{"formula": "cubic calcium titanium oxide", "sg": "No. 221", "case": "at a pressure of 6 GPa", "xc": "r²SCANh", "theoretical electronic band gap [eV]": 3.24, "observed": "CaTiO3 (perovskite, Pnma) at ambient pressure: band gap 3.5 eV (approximate)"}
{"formula": "ordered Ge0.75Sn0.25", "sg": "No. 186", "xc": "rSCAN", "theoretical electronic band gap [eV]": 0.00}
{"formula": "Ca6MgTl", "sg": "R-3m", "case": "+3% biaxial strain in the (0001) plane", "xc": "rev-vdW-DF2", "theoretical electronic band gap [eV]": 0.00}
{"formula": "ordered W0.25Mo0.75Se0.5Te1.5", "sg": "No. 6", "case": "+1% (001) biaxial strain, out-of-plane dimension fixed", "xc": "HSE06@PBE", "theoretical electronic band gap [eV]": 1.10}
{"formula": "SnZrS3Te", "sg": "No. 156", "xc": "rSCAN", "theoretical electronic band gap [eV]": 0.00}
{"formula": "Ba3GeS4", "sg": "No. 221", "xc": "HSE06@PBE", "remark": "doubtful: the k-mesh, or the interpolation on it, may be too coarse", "theoretical electronic band gap [eV]": 1.94}
{"formula": "ordered Cs0.5Rb0.5Br", "sg": "No. 164", "xc": "DFT-PBE", "theoretical electronic band gap [eV]": 4.18}
{"formula": "boron nitride", "sg": "No. 194", "case": "+2% (0001) biaxial strain, out-of-plane dimension fixed", "xc": "PBE0@PBE", "theoretical electronic band gap [eV]": 5.41, "observed": "unstrained BN (h-BN, P63/mmc): band gap 5.9 eV (approximate)"}
{"formula": "K3Ba", "sg": "No. 225", "xc": "PW91", "theoretical electronic band gap [eV]": 0.00}
{"formula": "ordered ScGa0.5Al0.5O3", "sg": "No. 146", "xc": "DFT-HSE06", "theoretical electronic band gap [eV]": 6.21}
{"formula": "2H-aluminium phosphide", "xc": "DFT-HSE06", "theoretical electronic band gap [eV]": 2.86, "observed": "AlP (F-43m): band gap 2.45 eV (300 K)"}
{"formula": "ScAlN2", "sg": "P3m1", "case": "at 3 GPa", "xc": "LDA (VWN)", "theoretical electronic band gap [eV]": 3.13}
{"formula": "AlB3N3P", "sg": "No. 156", "xc": "DFT-PBE", "theoretical electronic band gap [eV]": 0.00}
{"formula": "Ba3AsPO8", "sg": "No. 160", "case": "uniaxial ε_[0001] = +4.5%, ε⊥ = 0", "xc": "HSE06@PBE", "theoretical electronic band gap [eV]": 6.14}
{"formula": "orthorhombic SiSe2", "sg": "Ibam", "case": "+1.5% biaxial strain in the (100) plane", "xc": "rev-vdW-DF2", "theoretical electronic band gap [eV]": 1.45, "observed": "unstrained SiSe2 (phase not stated): band gap 2.4 eV"}
{"formula": "Hf4Zn3SnO12", "sg": "No. 204", "xc": "HSE06@PBE", "theoretical electronic band gap [eV]": 4.80}
{"formula": "vacancy-ordered double perovskite cesium hexachlorohafnate", "xc": "DFT-r2SCAN", "theoretical electronic band gap [eV]": 4.69, "observed": "optical gap 5.6 eV (powder, photoluminescence excitation maximum of the intrinsic 375 nm emission)"}
{"formula": "ordered Sn0.75Ge0.25O2", "sg": "No. 65", "xc": "HSE06@PBE", "theoretical electronic band gap [eV]": 2.69}
{"formula": "ordered ZnS0.75Te0.25", "sg": "No. 156", "xc": "DFT-PBEsol", "theoretical electronic band gap [eV]": 0.19}
{"formula": "ZrSi2O6", "sg": "C222", "case": "at 1.5 GPa", "xc": "LAK", "theoretical electronic band gap [eV]": 5.17}
{"formula": "HfWO5", "sg": "Pmc21", "case": "on the lattice of TiWO5", "xc": "HSEsol", "theoretical electronic band gap [eV]": 2.08}
{"formula": "AlGaInAs3", "sg": "No. 156", "xc": "GW (G0W0 from PBE)", "theoretical electronic band gap [eV]": 0.63}
{"formula": "Mo7Ti", "sg": "No. 10", "case": "+5.4% shear deformation between [100] and [010]", "xc": "AM05", "theoretical electronic band gap [eV]": 0.00}
{"formula": "GeTiO4", "sg": "Cmmm", "case": "on the lattice of GeSiO4", "xc": "WC", "theoretical electronic band gap [eV]": 1.50}
{"formula": "Al2InN3", "sg": "No. 8", "xc": "DFT (LDA)", "theoretical electronic band gap [eV]": 1.59}
{"formula": "Hf3TiCN3", "sg": "P4mm", "xc": "rev-vdW-DF2", "theoretical electronic band gap [eV]": 0.00}
{"formula": "In4GeO8", "sg": "No. 12", "xc": "DFT-HSE06", "theoretical electronic band gap [eV]": 2.69}
{"formula": "sodium hexafluoroarsenate(V)", "sg": "No. 225", "case": "with the lattice vectors of NaSbF6", "xc": "DFT-PBEsol", "theoretical electronic band gap [eV]": 4.84}
{"formula": "VTaS5", "sg": "No. 6", "xc": "DFT-PBEsol", "theoretical electronic band gap [eV]": 0.00}
{"formula": "Al2GaPAs2", "sg": "No. 119", "case": "(001) biaxial strain, ε = +3%", "xc": "GW (G0W0 from PBE)", "theoretical electronic band gap [eV]": 1.63}
{"formula": "PdPtSe2S2", "sg": "No. 2", "case": "[001] axis strained uniaxially by -3%", "xc": "PBE0@PBE", "theoretical electronic band gap [eV]": 1.36}
{"formula": "ordered W0.5Mo0.5Te2", "sg": "No. 187", "xc": "WC", "theoretical electronic band gap [eV]": 0.72}